PdCl4 (Cmmm); r2SCAN+rVV10; total magnetic moment per atom: 0.00 μB per atom
Th3Be2Si2O4 (I4/mmm); DFT-r2SCAN; crystal density: 8.16 g/cm^3; cohesive energy per atom: 6.63 eV atom⁻¹; DOS at the Fermi level: 0.069 per eV per atom
CdCaGe2N4 (I-4); DFT-HSE06; ΔH_f: -0.32 eV atom⁻¹
NiLiGe (P4/nmm), wavelength: 633, thickness: 10; r2SCAN, for the best-conducting or the mean polarisation; lowest plasmon energy for the electric field along the most conductive direction or averaged over directions: 15.82 eV
CaCN2 (R-3m); DFT-r2SCAN; electronic dielectric constant: 3.20; frequency of the lowest Γ-point optical mode: 249 cm⁻¹; highest phonon frequency at Γ with the non-analytical term correction: 2221 cm⁻¹; mean infrared-active phonon frequency: 276 cm⁻¹
Ti5Si3N (P63/mcm); DFT-r2SCAN; total magnetic moment per atom: 0.00 μB per atom
BeCO3 (C222_1); DFT-r2SCAN; crystal density: 2.42 g/cm^3; cohesive energy per atom: 5.94 eV atom⁻¹
rhombohedral YOF (R-3m); DFT-r2SCAN; crystal density: 5.23 g/cm^3; energy above the lowest-energy combination of other phases: -28 meV atom⁻¹; cohesive energy per atom: 6.82 eV atom⁻¹ [measured: density 5.23 g/cm³ (rhombohedral, powder, X-ray density, X-ray diffraction)]
AcRhIn5 (P4/mmm), element: In; PBEsol, harmonic; lowest Γ-point optical phonon frequency (PBEsol, negative if imaginary): 58 cm⁻¹; ω_max(Γ) (PBEsol, no NAC): 173 cm⁻¹; min ω_ph(q) over cell-doubling q (PBEsol, < 0 if imaginary): 25 cm⁻¹; PBEsol frequency of the most unstable phonon mode (negative, or 0 if no mode is unstable): 0 cm⁻¹; upper edge of the PBEsol phonon spectrum: 176 cm⁻¹; mean vibrational frequency calculated with the PBEsol functional: 103 cm⁻¹
PtThGe (P6_3/mmc); DFT-r2SCAN; total magnetic moment per atom: 0.00 μB per atom
KLiSiF6 (P312); DFT-HSE06; calculated band gap: 9.85 eV
LiCaAs (P4/nmm); DFT-HSE06; calculated minimum vertical gap between the valence and conduction bands: 1.77 eV
SiSeS (I2_12_12_1); DD-r2SCANH with spin-orbit coupling; calculated band gap: 3.94 eV
Ca3V2O8 (C2/m); r2SCAN, of the electrons alone, at long wavelengths; refraction index: 1.920; Δn: 0.062 [measured: Ca3V2O8 (R3c): refractive index 1.89 (single crystal, about 2% Nd)]
BeLiAs (P4/nmm); DFT-r2SCAN; ΔH_f: -0.58 eV atom⁻¹
CsCl-type CsI; r2SCAN+rVV10; volume per atom: 46.7 Å3/atom [measured: volume 47.62 Å³/atom (diffraction)]
Al3Cu3Ge8Se14 (C2); DFT-r2SCAN; crystal density: 4.92 g/cm^3; energy above the lowest-energy combination of other phases: 92 meV atom⁻¹; cohesive energy per atom: 3.54 eV atom⁻¹
Y2Mg2Zn (I4/mmm); DFT-r2SCAN; ΔH_f: -0.20 eV atom⁻¹
TaNaN2 (Cm); DFT-r2SCAN; crystal density: 8.08 g/cm^3; cohesive energy per atom: 5.77 eV atom⁻¹
GaAlGeO5 (C2/c); DFT-HSE06; total magnetic moment per atom: 0.00 μB per atom
Ru3V3Si2 (R32); r2SCAN+rVV10; crystal density: 8.30 g/cm^3; energy above the lowest-energy combination of other phases: 94 meV atom⁻¹; cohesive energy per atom: 6.11 eV atom⁻¹; DOS at the Fermi level: 0.86 per eV per atom
B2 PdCa; DFT-PBEsol; bulk resistivity at room temperature: 7.7 μΩ cm
ThCO4 (I4_1/amd); DFT-r2SCAN; ΔH_f: -2.58 eV atom⁻¹
SrNI (C2/m); r2SCAN+rVV10; cohesive energy per atom: 3.96 eV atom⁻¹